First-principles data

1. LuIn2S4 in Imma, orthorhombic: r2SCAN+rVV10 net magnetic moment 0.00 μB per atom
2. In3Ir4Sb3Te6 in R3, rhombohedral: r2SCAN formation energy -0.39 eV per atom
3. Pd5Zn2In2 in P-3m1, trigonal, (01-13) slab: r2SCAN surface energy 1.06 J/m²
4. FePtSb6 in C2/m, monoclinic, (0 1 1) slab, spin-paired calculation: r2SCAN surface energy 0.97 J/m²
5. Ca2AgNi2(AsO4)3 in P21/c, monoclinic: r2SCAN+U shear modulus 45 GPa, Young's modulus 118 GPa
6. Ba7Cd2Zn4Hf4O21 in Cm, monoclinic: DD-RSH-CAM with spin-orbit coupling theoretical band gap 5.38 eV
7. zeta-V2O5 in C2/m, temperature: 300: Boltzmann equation in r2SCAN+U lattice thermal conductivity in r2SCAN+U at 300 K in the worst direction 2.67 W/(m K), ratio of the lattice thermal conductivity in r2SCAN+U at 300 K in the best direction to that in the worst 3.2, mean width of the phonons, as a share of their frequency, in r2SCAN+U at 300 K 2.6 %, share of the lattice thermal conductivity that is tunnelling between modes at 300 K by the Boltzmann equation in r2SCAN+U 9.97 %
8. As2S3 in R3c, temperature: 600, bands: hse06, doping: 21: Boltzmann transport with scattering in proportion to the density of states (r2SCAN's bands fitted to HSE06's, with spin-orbit coupling) Seebeck coefficient with 10²¹ electrons per cm³ at 600 K, with scattering in proportion to the density of states -114 μV/K
9. GaBi in P4/nmm, tetragonal, compare: elements: RPBE volume in RPBE 29.35 Å³ per atom, formation energy in RPBE 0.048 eV per atom
10. SnTe3O8 in Ia-3, cubic: HSE06 theoretical band gap 4.65 eV
11. ordered Sn0.25Ge0.25Si0.5 in Pna21, orthorhombic: r2SCAN density 4.29 g/cm³, energy above competing phases 73 meV/atom, cohesive energy 4.05 eV/atom
12. Ac4RhH12 in Im-3m, cubic: r2SCAN density 7.59 g/cm³, energy above competing phases 185 meV/atom, cohesive energy 3.28 eV/atom, states at Fermi level 0.21 per eV per atom
13. RbCrTiV2O8 in Cm, monoclinic: r2SCAN+U bulk modulus 155 GPa
14. TlAlF4 in P4/mmm, tetragonal: rev-vdW-DF2 volume 14.3 Å³ per atom [experimental value: volume 14.23 Å³/atom (diffraction)]
15. NaLuF4 in P-3, trigonal: r2SCAN density 6.55 g/cm³, energy above competing phases 6 meV/atom, cohesive energy 5.43 eV/atom
16. ZrTi2O3 in P-62m, hexagonal: r2SCAN+U formation energy -2.70 eV per atom
17. Ba4Pb3Ti4Nb4O24 in P-42m, tetragonal: r2SCAN volume 13.2 Å³ per atom
18. CsSrAsSe4 in Pnma, orthorhombic, (1 0 0) slab: r2SCAN+rVV10 ionization potential 4.02 eV
19. Mg7Si2B10 in Pmn21, orthorhombic: r2SCAN volume 11.3 Å³ per atom
20. HgSn2Ge4SiAs2 in I-4m2, tetragonal: r2SCAN density 5.80 g/cm³, cohesive energy 3.26 eV/atom, states at Fermi level 0.045 per eV per atom
21. ScHfB4 in Immm, orthorhombic, (1 0 1) slab: PBEsol surface energy 3.54 J/m²
22. TiTa2W in F-43m, cubic: r2SCAN density 14.48 g/cm³, cohesive energy 7.10 eV/atom, states at Fermi level 1.412 per eV per atom
23. TlCuHfS3 in P21/m, (100) surface: r2SCAN surface energy 0.18 J/m²
24. ZnGa3 in Cm, monoclinic, spin-orbit: if heavy: isotropic Eliashberg theory in r2SCAN superconducting temperature by isotropic Eliashberg theory 1.0 K